DFT results

Crystal	Symmetry	Theory	Volume [Å3/atom]	experiment
MgO	Fm-3m	r²SCAN	9.3	volume = 9.28 Å³/atom (77 K, diffraction)
Cr3Si-type Mo3Al	-	PBE+D3	14.8	-
CaTiSiO5	C2/c	vdW-DF3-opt2	11.5	volume = 11.49 Å³/atom (diffraction)
c-Zr3N4	I-43d	r2SCAN0	11.0	volume = 10.94 Å³/atom (diffraction)
PtTe	R-3m	RPBE	25.2	volume = 22.65 Å³/atom (diffraction)
ZrSeS	P3m1	rVV10	24.6	-
TiCl4	P21/c	HSEsol	34.5	volume = 29.62 Å³/atom (150 K, diffraction)
Ti5Si3	P63/mcm	vdW-DF-cx	15.2	volume = 15.57 Å³/atom (diffraction)